Simulation summary

GeTiO4 [P63] by HSE06 => computed lowest direct band-gap energy E_dir 6.123 eV
FeB-type TiSi, -3% uniaxial strain parallel to [100] by PBE => cell volume per atom 14.8 Å³ per atom
ZnGeO3 [C2/c] by HSE06@PBE => computed bandgap 4.03 eV
CuSe [P63mc] by rev-vdW-DF2 => E_f -0.10 eV per atom; vs expt.: CuSe (P63/mmc): formation enthalpy = -39.6 kJ/mol (at 298 K, by calorimetry)
trigonal Al2ScN3 [P3m1] by PET-MAD-S 1.6 (machine-learned potential) => cell volume per atom 11.7 Å³ per atom
A15 Ta3Ge by rSCAN => N(E) within ~0.2 eV of EF 1.010 states/eV per atom
CaTiAsBr [Pmm2] by PBEsol => N(E) within ~0.2 eV of EF 0.893 states/eV per atom, average band velocity magnitude at EF 2.644 10⁵ m/s, spin polarization P close to the Fermi level 71.18 %, largest on-site spin moment 1.336 Bohr magnetons
trigonal AuCu5Sn6 [P-3m1], under 2 GPa by PBEsol => N(E) within ~0.4 eV of EF 0.314 states/eV per atom
trigonal PSe [P-3m1], +0.75% uniaxial strain parallel to [11-20] by PET-OMat-S+D3(BJ) (machine-learned potential) => cell volume per atom 19.5 Å³ per atom
orthorhombic La2Rh3Ni2B4 [Fmmm] by PBE => lattice constant a 5.388 Å, unit-cell parameter b 10.44 Å, length of lattice vector c 10.83 Å
MnFeNi2 [Pmm2] by MEAM (force field) => B0 171 GPa
trigonal ReRu [P3m1], (0001) in-plane biaxial strain of +3% by r2SCAN => N(E) within ~0.2 eV of EF 0.709 states/eV per atom
trigonal YAl2Si2 [P-3m1] by r2SCAN => N(E) within ~0.2 eV of EF 0.307 states/eV per atom, melting point 1220 K
ordered GeS0.5Se0.5, 2D sheet, uniaxial strain of +2% in the sheet plane, transverse to the shortest primitive vector, no Poisson relaxation by HSE06@PBE => E_vac − E_VBM 4.60 eV
Mo [Im-3m] by PBEsol => N(E) within ~0.2 eV of EF 0.620 states/eV per atom, average band velocity magnitude at EF 8.048 10⁵ m/s, intraband plasma frequency ωp (isotropic average) 8.799 eV, directionally averaged resistivity–mean free path product 5.915 10⁻¹⁶ Ω m²; vs expt.: plasma energy = 7.46 eV (by Drude fit to optical constants); Mo (Im-3m): product of resistivity and mean free path = 7.7 10⁻¹⁶ Ω m² (film, 295 K, by Fuchs' model, Fuchs-Sondheimer fit of resistivity against thickness)
Pb2TiTaO6 [P4/mmm], +0.8% uniaxial strain along [110] by PBE => N(E) within ~0.2 eV of EF 0.313 states/eV per atom, spin polarization P close to the Fermi level 23.92 %, total energy per atom referenced to zero strain 0.328 meV atom⁻¹, stress along the uniaxial loading direction (positive for tension) 1.138 GPa